Compound  Symmetry  Case  experiment  Theory  Remark  V/N [Å^3/atom]
BaAu2P4  I4/mmm  -  BaAu2P4 (Fddd): volume 22.54 Å³/atom (293 K, diffraction)  r2SCAN+SOC  -  21.6
GaIn3SSe3  Cm, no. 8  +0.5% strain applied along the [001] axis  -  SevenNet-0+D3(BJ) (machine-learned potential)  -  27.5
In2O3  R-3, no. 148  -  In2O3 (R-3c): volume 12.61 Å³/atom (diffraction)  DFT (r2SCAN)  -  13.5
AgFeNi5Pt  P4/mmm, no. 123  -  -  DFT (r2SCAN)  -  12.2
ordered Mg0.75Zn0.25O  R-3m, no. 166  +1.6% strain applied along the [1-100] axis  -  PET-MAD-S 1.6+D3(BJ) (machine-learned potential)  -  9.4
Cu2Zn3  P-3m1, no. 164  -  -  AM05  -  14.0
CuSnZr  P-6m2, no. 187  -  -  optPBE-vdW  -  19.3
ORa2S  Imm2, no. 44  -  -  PET-MAD-S 1.6+D3(BJ) (machine-learned potential)  -  29.7
WMo3Se4Te4  P3m1  -  -  DFT-LDA  -  21.5
ordered Mg0.5Cd0.5S  P-4m2, no. 115  -  -  DFT-LDA  -  23.4
CuGeSiP3  Cm  -  -  hybrid DFT (HSE06)  -  18.6
Co4RhTa3  Cmmm, no. 65  -  -  hybrid DFT (HSE06)  -  13.2
Se2Te  R-3m, no. 166  +2% equibiaxial strain in (0001)  -  CHGNet 0.3.0+D3(BJ) (machine-learned potential)  doubtful: it relaxed to a cell whose proportions differ from the given one's by over 8%  26.0
InAl2NP2  I-4m2  -4.5% uniaxial strain along [001]  -  MACE-MPA-0 (machine-learned potential)  -  17.8
Rh2Sc3  P-3m1, no. 164  -  -  DFT (PBEsol)  -  19.0
AgNaS  Cmme, no. 67  -  -  DFT (r2SCAN)  -  24.0
Ca4PCl5  C2/m  -1% uniaxial strain along [100]  -  DFT (PBEsol)  -  26.6
AuBaZn2  R-3m, no. 166  -  -  r2SCAN+SOC  -  24.9
Al2CuSiSr  C2, no. 5  -  -  DFT (r2SCAN)  -  19.4
BaCuP  I41md, no. 109  -  -  PET-OMat-S (machine-learned potential)  -  23.6
GaNbPt  F-43m, no. 216  -1% strain applied along the [001] axis  -  DFT (r2SCAN)  -  18.2
Ca4Pt  Pm-3m, no. 221  -  -  DFT (r2SCAN)  -  36.3
K2ScBiTe4  P2/m  -  -  DFT (r2SCAN)  -  35.0
LaPd2Sb  R-3m, no. 166  -  -  BEEF-vdW  -  22.9
MoVSi  P4/nmm  -  -  MACE-MPA-0 (machine-learned potential)  -  13.4
P2PbZn  P-4m2, no. 115  -  -  DFT (r2SCAN)  -  23.9
Ta2NbW3  Cmmm  -  -  r2SCAN+D3(BJ)-ATM  -  16.7
Ag5Pt  P4/mmm, no. 123  -  -  TM  -  16.4
I3In2Na  Immm, no. 71  -4.5% equibiaxial strain in (010)  -  DFT (r2SCAN)  -  36.8
Ga3Al2P5  I-4m2  -  -  DFT (r2SCAN)  -  20.4
AsCaCdSbSr  Cmc21, no. 36  +1% strain applied along the [100] axis  -  MACE-MPA-0 (machine-learned potential)  -  29.6
CTi6  P-31m, no. 162  -  -  DFT (PBEsol)  -  15.3